Computed values

[HSE06 hybrid DFT] tetragonal LaTiAs (space group P4/nmm, #129): calculated band gap = 0.00 eV
[HSE12] cubic Pt₇Te (space group Fm3̄m, #225): calculated band gap = 0.00 eV
[LAK] monoclinic SbFeO₃ (space group Pm, #6) (remark: not the ground state): calculated band gap = 1.29 eV
[SCAN0] orthorhombic BaCaSnO₄ (space group Cmcm, #63), lattice parameters set to BaSrSnO₄ values: calculated band gap = 5.20 eV
[DFT (PBEsol)] orthorhombic La₂AgCu₃ (space group Pmm2, #25): calculated band gap = 0.00 eV
[r2SCAN0] triclinic ZnIn₂S₂Se₂ (space group P1, #1): calculated band gap = 3.09 eV
[DFT (PBEsol)] monoclinic Sr₂ZnAsBi (space group P2₁/m, #11), lattice parameters set to Sr₂ZnPBi values (remark: doubtful: the gap is so narrow that the bands may be crossed or inverted): calculated band gap = 0.12 eV
[HSE06 hybrid DFT] monoclinic Cu₂CrGaO₄ (space group C2/m, #12): calculated band gap = 2.93 eV [observed: CuGa0.5Cr0.5O2 (alloy, rhombohedral delafossite, R-3m): optical gap = 3.2 eV (film, 10 K, UV-Vis transmittance)]